{"compound": "rhombohedral CsIn4I5", "space_group": "R-3m, no. 166", "method": "PBEsol0", "theoretical minimum vertical band gap [eV]": 2.501, "shear modulus (VRH average) [GPa]": 6.10, "Hill-averaged Young's modulus [GPa]": 16.22, "second-order elastic constant C11 [GPa]": 23.74, "second-order elastic constant C12 [GPa]": 9.01, "second-order elastic constant C13 [GPa]": 14.24}
{"compound": "orthorhombic C6H13ClN2", "space_group": "Cmc2_1, no. 36", "system": "under 3 GPa pressure", "method": "r²SCAN+D3(BJ)", "remark": "doubtful: two programs disagree under rVV10", "directionally averaged hole effective mass (harmonic mean) [m_0]": 5.522}
{"compound": "monoclinic Cu2Sn2Te3", "space_group": "P2_1/c, no. 14", "method": "DFT-PBEsol", "density of states within about 0.4 eV of the Fermi energy [states/eV per atom]": 0.288}
{"compound": "trigonal Pt2ZnGe2", "space_group": "P-3m1, no. 164", "system": "under 8 GPa pressure", "method": "HSE03", "theoretical VBM–CBM gap [eV]": 0.00}
{"compound": "In3GaAs3P", "space_group": "P4/mmm", "system": "-2.4% biaxial strain in the (001) plane", "method": "MACE-MPA-0 (machine-learned potential)", "atomic volume [Å3/atom]": 21.2}
{"compound": "tetragonal PdFeCl4", "space_group": "I-4, no. 82", "system": "moments aligned ↑↑↓↓", "method": "sX-LDA", "theoretical VBM–CBM gap [eV]": 0.00}
{"compound": "fcc molybdenum", "method": "DFT-r2SCAN", "atomic volume [Å3/atom]": 15.9, "experimental value": "Mo (Im-3m): volume = 15.58 Å³/atom (diffraction)"}
{"compound": "rhombohedral SrLa2HfO6", "space_group": "R-3, no. 148", "method": "LAK", "directionally averaged hole effective mass (harmonic mean) [m_0]": 1.776}
{"compound": "orthorhombic iodine(V) fluoride (IF5)", "space_group": "Cmc2_1, no. 36", "system": "+3% equibiaxial strain in (001)", "method": "rev-vdW-DF2", "strain energy [meV atom⁻¹]": 1.261, "average in-plane stress (tensile positive) [GPa]": 0.387}
{"compound": "hexagonal Hf4Ni3", "space_group": "P6/mmm, no. 191", "method": "DFT-r2SCAN", "B_0 [GPa]": 150}
{"compound": "trigonal Mg2Be4Se3Te3", "space_group": "P3m1, no. 156", "method": "SG4", "average electron effective mass [m_0]": 0.36}
{"compound": "monoclinic Ba2MnP2O8", "space_group": "C2/m, no. 12", "system": "+1.6% biaxial strain parallel to (001), zero out-of-plane strain", "method": "DFT-PBEsol", "largest atomic spin magnetic moment [Bohr magnetons]": 4.204, "strain energy [meV atom⁻¹]": 4.238, "average in-plane stress (tensile positive) [GPa]": 2.520}
{"compound": "orthorhombic Sr2Cu3O5", "space_group": "Immm, no. 71", "system": "-1.5% equibiaxial strain in (001)", "method": "PBEsol+DMFT", "theoretical VBM–CBM gap [eV]": 0.00}
{"compound": "tetragonal TaAg8", "space_group": "I4/mmm, no. 139", "system": "+0.8% equibiaxial strain in (001)", "method": "DFT-HSE06", "theoretical VBM–CBM gap [eV]": 0.00}
{"compound": "monoclinic WCr3P6Sb2", "space_group": "Cm, no. 8", "method": "DFT-r2SCAN", "density ρ [g/cm³]": 7.052, "mean nearest-neighbour distance [angstrom]": 2.332, "cell length a [angstrom]": 11.44, "unit-cell parameter b [angstrom]": 3.098, "c-axis length [angstrom]": 10.22, "conventional unit cell angle β [deg]": 91.44}
{"compound": "Ba2Pb4HfO8", "space_group": "I4/mmm", "system": "at 3 GPa", "method": "DFT-HSE06", "atomic volume [Å3/atom]": 18.3}
{"compound": "trigonal Sb2Ga2P3As", "space_group": "P3m1, no. 156", "method": "DFT-r2SCAN", "formation energy [eV/atom]": -0.04}
{"compound": "rhombohedral SnTi3S8", "space_group": "R-3m, no. 166", "method": "r²SCAN+D3(BJ)", "formation energy [eV/atom]": -1.26}
{"compound": "rhombohedral KInI3", "space_group": "R-3, no. 148", "method": "N12", "remark": "doubtful", "direction-averaged optical dielectric constant": 5.460, "long-wavelength index of refraction (isotropic average)": 2.337}
{"compound": "orthorhombic FeRu3Al12", "space_group": "Amm2, no. 38", "system": "-0.75% equibiaxial strain in (001)", "method": "SG4", "atomic volume [Å3/atom]": 16.4}
{"compound": "orthorhombic MgCdPb2O4", "space_group": "Pmm2, no. 25", "method": "r²SCAN+D3(BJ)", "average electron effective mass [m_0]": 0.66}
{"compound": "tetragonal Mn2IrRh2PtAl2", "space_group": "P-4m2, no. 115", "method": "DFT-HSE06", "net spin moment [μB/atom]": 1.18}
{"compound": "tetragonal BaLiPt", "space_group": "P4/nmm, no. 129", "method": "SOGGA", "B_0 [GPa]": 41}
{"compound": "tetragonal Cs2SrCdSb2", "space_group": "P-4m2, no. 115", "method": "DFT-PBEsol", "formation energy [eV/atom]": -0.63}